Computed values

crystal  symmetry  case  lab value  theory  remark  result
tetragonal scandium silver copper fluoride (ScAgCu2F8)  I-4  (001)-plane biaxial strain: +3.6%  -  MACE-MPA-0 (machine-learned potential)  -  volume 13 Å³ per atom
orthorhombic Ca-Pd-Zn compound Ca4Pd3Zn  Pmm2  -  -  SevenNet-0 (machine-learned potential)  -  volume 25 Å³ per atom
PtCo2Ni2Si10  R3m  -  -  DFT (r2SCAN)  -  density 5.930 g/cm³; mean nearest-neighbour (NN) spacing 2.298 angstrom; lattice parameter a 3.814 angstrom; c lattice constant 47.42 angstrom; ⟨d⟩ from the Pt site to its 8 NNs 2.465 angstrom
triclinic C14H14N4O6  P-1  1 GPa  -  HSE06+D3  -  computed energy band gap 3.5 eV
rhombohedral Ti-Pt compound TiPt  R-3m  -  -  DFT (r2SCAN)  -  density 12.77 g/cm³; mean nearest-neighbour (NN) spacing 2.744 angstrom; lattice parameter a 2.895 angstrom; c lattice constant 13.05 angstrom; shortest interatomic distance involving Pt 2.744 angstrom
KYHfTiO6  F-43m  at 4 GPa  -  mBJ  -  electron effective mass 0.64 m0
rhombohedral W-Mo-Co compound W2MoCo  R-3m  -  -  hybrid DFT (HSE06)  doubtful: it includes the strain energy of another functional's geometry  heat of formation 0.5 eV atom⁻¹
tetragonal Ca-Ir-In compound CaIr2In2  I4/mmm  [001] axis strained uniaxially by +1%  -  v2-sregTM  -  near-Fermi-level density of states (DOS, window half-width ≈ 0.2 eV) 0.446 states/eV per atom
orthorhombic thallium vanadium fluoride (TlVF8)  Amm2  -  -  DFT (PBEsol)  -  electron effective mass 0.50 m0
trigonal INiO6Rb  P312  -  -  PBEsol+DMFT  -  maximum long-time d-shell magnetic moment in the paramagnetic phase 0.000 μ_B; maximum instantaneous local moment of a d shell 1.177 μ_B
orthorhombic Cu2Lu2PbS6Sr  Amm2  [100] axis strained uniaxially by +0.75%  -  DFT (r2SCAN)  doubtful  mh* (harmonic average over directions) 1.361 m0
Na4SrAs2  R-3m  -  -  DFT (r2SCAN)  -  mh* (harmonic average over directions) 0.617 m0
rhombohedral cadmium tin fluoride (CdSnF6)  R-3  -  -  hybrid DFT (HSE06)  -  computed energy band gap 6.2 eV
monoclinic Nb-Pt-Ni compound Nb2PtNi  P2_1/m  -  -  DFT (PBEsol)  -  volume 15 Å³ per atom
orthorhombic Mg-Rh-Pt compound Mg6RhPt5  Cmmm  -  -  DFT (r2SCAN)  -  near-Fermi-level density of states (DOS, window half-width ≈ 0.4 eV) 0.233 states/eV per atom
monoclinic cobalt ruthenium arsenide (CoRuAs2)  P2_1/m  -  -  DFT (r2SCAN)  -  volume 14 Å³ per atom
trigonal Bi4SiTe7  P-3m1  -  -  r2SCANh  -  computed direct band gap 1.102 eV
rhombohedral C4Cl3CoGeO4  R3  -  -  r2SCAN+D3(BJ)  -  volume 19 Å³ per atom
HgZn4S2Te3  Cm  -  -  LAK  -  computed direct band gap 1.224 eV
monoclinic C16H24Br4CuN2  C2  same cell size and shape as C16H24Cl4CuN2  -  DFT (LDA)  -  magnetic moment 0.0 μB/atom
tetragonal BrCl5K2Te  I4mm  -  -  DFT (PBEsol)  -  computed energy band gap 2.2 eV
tetragonal Ta-Pd compound TaPd8  I4/mmm  -  -  DFT (LDA)  -  computed energy band gap 0.0 eV
trigonal Au-Pd-Cu-Sn compound AuPd2CuSn2  P3m1  [1-100] axis strained uniaxially by +1%  -  HSE12  -  computed energy band gap 0.0 eV
triclinic C9H7Sb3  P-1  -  -  DFT (r2SCAN)  -  near-Fermi-level density of states (DOS, window half-width ≈ 0.4 eV) 0.068 states/eV per atom
Fe2CoB2  Immm  at 15 GPa  -  N12  -  computed energy band gap 0.0 eV
trigonal HfS2Se2Sn  P-3m1  -  -  rev-vdW-DF2  -  heat of formation -1.0 eV atom⁻¹
rhombohedral tantalum disulfide (TaS2)  R-3m  -  -  vdW-DF  -  near-Fermi-level density of states (DOS, window half-width ≈ 0.2 eV) 0.546 states/eV per atom
rhombohedral nickel cadmium fluoride (NiCdF6)  R-3  -  -  PET-OMat-S (machine-learned potential)  -  shear modulus (VRH average) 15.52 GPa; aggregate Young's modulus Y (VRH) 39.22 GPa; elastic stiffness c11 40.40 GPa; elastic stiffness c12 9.55 GPa; elastic stiffness c13 26.84 GPa; elastic stiffness c33 65.87 GPa
monoclinic C8H6N2S6  P2_1/c  -  a = 4.046, b = 9.986, c = 14.858 Å (single crystal, 150 K, single-crystal X-ray diffraction, on the paper's own axes)  r2SCAN+D3(BJ)  -  cell parameter along the b axis 9.933 angstrom; c lattice constant 14.80 angstrom; density 1.817 g/cm³; mean nearest-neighbour (NN) spacing 1.352 angstrom; cell angle beta (conventional cell) 95.48 °; minimum distance from C to its nearest neighbors 1.085 angstrom
orthorhombic C4H16Cl6N2Pt  Immm  [100] axis strained uniaxially by -1.6%  -  r2SCAN+D3(BJ)  -  E(ε) − E(0) 0.224 meV atom⁻¹; uniaxial normal stress (compression negative) -0.342 GPa
S  I4/mmm  -  S (orthorhombic, Fddd): band gap 2.6 eV  HSE06+D3(BJ)  -  computed energy band gap 0.0 eV
tetragonal GeNi3Pt3Si5  P4mm  -  -  DFT (PBEsol)  -  volume 13 Å³ per atom